First-principles data

With DFT (PBEsol), we obtain for D03 Mg3La a product of λ and the phonons' mean square energy of 87 meV² and a logarithmic mean energy of the phonons that couple of 13.2 meV.

Calculations on YCo2Si2 in I4/mmm with DFT (PBEsol) yield a phonon-limited resistivity at 300 K along the best direction of 9.69 μΩ cm, a ratio of the highest to the lowest resistivity by direction of 1.79 and a resistivity at 300 K of a square wire 8 nm wide of 19.1 μΩ cm.

In the lab, LiB3O5 (Pna21) shows a linear thermal expansion coefficient of -71 10⁻⁶/K (minimum principal value, strongly anisotropic). Calculations on LBO (LiB3O5) in Pna21 with r2SCAN meta-GGA yield a mean linear thermal expansion at 300 K in the full quasi-harmonic approximation by r2SCAN of 7.8 10⁻⁶/K and a share of the positive part of the expansion at 300 K that modes with a negative Grüneisen parameter cancel, by r2SCAN of 1 %.

With r2SCAN+rVV10, averaged at 300 K, we obtain for PbSrBa in Pnma a mean hole mass of 0.26 mₑ.

In the lab, BiI3 (R-3) shows a volume of 42.23 Å³/atom (diffraction). Calculations on BiI3 in R-3c with r2SCAN+rVV10 yield a volume of 42 Å³ per atom.

With a calculation of effective masses (r2SCAN on HSE06's structure, without spin-orbit coupling), we obtain for cubic WMgPb2O6 a mean hole mass in r2SCAN of 0.53 mₑ, a density-of-states mass of the electrons of 2.63 mₑ, an electron mass in the lightest direction of 1.23 mₑ, an electron mass in the heaviest direction of 1.23 mₑ, an electrons' distance to the next band at their edge of 0.00 eV and a density-of-states mass of the holes of 1.21 mₑ.

With r2SCAN meta-GGA, we obtain for ZrCs2F6 in P-3m1 (remark: without LO-TO splitting) a highest zone-center phonon frequency of 568 cm⁻¹.

Calculations on ZnMg3O4 in I4/mmm with a calculation of effective masses (r2SCAN on HSE06's structure, without spin-orbit coupling) (remark: or more) yield a hole mass in the heaviest direction of 50 mₑ.

With r2SCAN+rVV10, we obtain for HgSCNCl in Pnma a density of 4.64 g/cm³, an energy above competing phases of 268 meV/atom and a cohesive energy of 3.59 eV/atom.

Calculations on LiScCdP2 in P3m1 with r2SCAN+rVV10 yield a net magnetic moment of 0.0 μB per atom.

Measurements on ZnGeAs2 (I-42d) find a volume of 22.40 Å³/atom (diffraction). With r2SCAN meta-GGA, we obtain for chalcopyrite ZnGeAs2 a volume of 23 Å³ per atom.

With r2SCAN meta-GGA, we obtain for Hg4Mg2YLu in P4/mmm a resistivity at 300 K of a square wire 8 nm wide in r2SCAN of 24.7 μΩ cm.

Calculations on FeNb2C in P6_3/mmc with r2SCAN, from the Fermi surface yield a mean plasma frequency of 3.45 eV.

Calculations on Ga2MgS4 in R-3m with r2SCAN+rVV10 yield a calculated Kane energy of the transition across the least direct gap of 0.63 eV.

With r2SCAN+rVV10, we obtain for YKO2 in R-3m a formation energy of -3.1 eV per atom.

Calculations on LiNbO3-type FeInO3 in R3c with r2SCAN+U yield a largest atomic moment of 3.93 μB, a magnetisation of 0.00 T and a lead of parallel spins over the best other order of -162 meV per magnetic atom.

Calculations on cubic antiperovskite AlLa3N with r2SCAN, from the Fermi surface yield a mean plasma frequency of 3.29 eV.

Calculations on TiCs2N2 in Ibam with r2SCAN meta-GGA yield an electronic permittivity of 4.92.

Calculations on Ag4SeS in P2_1/m with a calculation of effective masses (r2SCAN on HSE06's structure, without spin-orbit coupling) yield a hole mass in the lightest direction of 0.29 mₑ, a hole mass in the heaviest direction of 1.73 mₑ, a holes' distance to the next band at their edge of 0.40 eV, an electrons' least distance to the next band, among the states near their edge of 0.21 eV, a holes' least distance to the next band, among the states near their edge of 0.19 eV and a mean mass of the heavier carrier in r2SCAN of 0.62 mₑ.

With HSE06 hybrid DFT, we obtain for CsMgH3 in Pm-3m a calculated least direct gap of 4.96 eV.

Calculations on ternary skutterudite Ge3Ir2S3 in R-3 with r2SCAN meta-GGA yield a formation energy of -0.6 eV per atom.

Measurements on W2ZrO8 (P213) find a volume of 17.44 Å³/atom (diffraction). Calculations on W2ZrO8 in P-3m1 with r2SCAN meta-GGA yield a volume of 17 Å³ per atom.

Calculations on CuK3O in Pm-3m with r2SCAN meta-GGA yield a formation energy of -0.5 eV per atom.

In the lab, Ir3UB2 (P6/mmm) shows a volume of 13.24 Å³/atom (diffraction). With r2SCAN+rVV10, we obtain for Ir3UB2 in P6/mmm a volume of 13 Å³ per atom.